Computed values

We ran PBEsol on the (11-20) facet of ordered Sr0.2Ca0.8S (space group R-3m) (6.1 Å thick layer) and found that its electron affinity is 2.53 eV.
When Al at the Co position (AlCo) in CaF2-type cobalt disilicide (1 out of 8) is calculated with PBEsol, the density of states within about 0.4 eV of the Fermi level is 0.261 states/eV per atom.
We ran PBE on the (100) facet of MoGeSi (space group I4mm) (9.8 Å thick layer) and found that its surface energy is 2.22 J/m².
We ran SCAN on orthorhombic platinum monogermanide (remark: doubtful: it includes the strain energy of another functional's geometry) and found that its formation energy is -0.63 eV per atom. Measurements on it find a formation enthalpy of -91 kJ/mol (by direct synthesis calorimetry).
We ran HSE06 on the (001) surface of IrSi (space group P213) (4.7 Å film) (remark: doubtful: the step to a band edge, which was taken from another method's bands, may not hold here) and found that its computed smallest direct gap is 0.637 eV.
We ran PBE on the (100) facet of ordered Mg0.5Zn0.5F2 (space group Cmmm) (13.4 Å thick layer) and found that its electron affinity is 4.67 eV.
We ran r²SCAN+rVV10 on Cl at the N position (ClN) (next to 2 Hf and 4 Zr) in ordered Hf0.25Zr0.75N (space group Imm2) (25% Cl doping) and found that its density of states within about 0.4 eV of the Fermi level is 0.370 states/eV per atom.
We ran SevenNet-0 (machine-learned potential) on InGaO3 (space group R32) and found that its volume is 11.6 Å³ per atom. In experiments on InGaO3 (P63/mmc), the volume is 11.42 Å³/atom (diffraction).
When the (100) facet of Y2Ni2Ge (space group Immm) (4.1 Å thick layer) is calculated with PBEsol, the density of states within about 0.2 eV of the Fermi level is 0.789 states/eV per atom.
We ran r²SCAN+D3(BJ) on TaSSe (space group P2_1/m) and found that its density of states within about 0.2 eV of the Fermi level is 0.451 states/eV per atom.
We ran MACE-MPA-0 (machine-learned potential) on ZrGe2Si3N8 (space group Pm) and found that its bulk modulus is 167 GPa.
When ordered PbS0.5Se0.5 (space group P3m1) is calculated with PET-MAD-S 1.6 (machine-learned potential), the formation energy is -0.64 eV per atom.
When the (10-10) surface of wurtzite ZnO (space group P63mc) (11.2 Å film) is calculated with r²SCAN, the computed smallest direct gap is 1.270 eV. Experiment gives bulk ZnO (P63mc) a band gap of 3.34 eV.
When the (001) facet of Hf2ZrC3 (space group Immm) (4.9 Å thick layer) is calculated with PBEsol, the computed band gap is 0.00 eV.
When dipalladium silicide (space group I4/mmm) (at a (001) biaxial strain of +1.5%) is calculated with PBEsol, the density of states within about 0.4 eV of the Fermi level is 0.417 states/eV per atom.
When SiGe (space group Imm2) is calculated with PBE, the lattice constant a is 3.973 Å, the lattice constant b is 11.89 Å, the lattice constant c is 5.608 Å, the density is 3.786 g/cm³, the mean distance to the nearest neighbour is 2.399 Å and the shortest distance between two atoms other than H is 2.367 Å.
We ran PBEsol on Au substituting for Pt in Pt (space group Fm-3m) (1 in 27) and found that its lattice constant a is 3.922 Å, its mean distance from the doped site to its 12 nearest neighbours is 2.782 Å and its change in volume per atom is 0.438 %.
We ran PBE+D3(BJ) on Cl at the S position (ClS) (site 2 of 4) in W3S4Se2 (space group P3m1) (1 out of 16) and found that its lattice constant a is 3.195 Å, its lattice constant c is 18.48 Å, its mean distance from the doped site to its 3 nearest neighbours is 2.524 Å and its change in volume per atom is -0.035 %.
When a neutral Hf vacancy defect (VHf) in ferroelectric orthorhombic hafnium(IV) oxide (supercell of 24 atoms) is calculated with PBEsol, the net spin moment of the cell is 4.001 μB and the largest spin moment on one atom is 0.706 μB.
When the (100) surface of β-Sn (space group I41/amd) (8.7 Å film) is calculated with LDA, the work function is 4.47 eV. Experiment gives it a work function of 4.4 eV ((100) face).
When a neutral Pt vacancy defect (VPt) in TiPtSi (space group F-43m) (24-site supercell, all Δμ = 0 relative to the elemental phases) is calculated with PBE, the formation energy is 3.32 eV.
When Cl at the S position (ClS) in a sheet of HfSnS2Se2 (8.33% Cl doping) is calculated with r²SCAN, the density of states within about 0.4 eV of the Fermi level is 0.074 states/eV per atom.
When N at the S position (NS) (site 4 of 5) in ordered WS1.25Se0.75 (space group P3m1) (1 out of 15) is calculated with MS2 (remark: doubtful), the net spin moment of the cell is 0.248 μB and the largest spin moment on one atom is 0.057 μB.
When an atomically thin sheet of hafnium(IV) telluride (space group P-3m1) (2-layer-thick film) is calculated with LDA, the work function is 5.04 eV.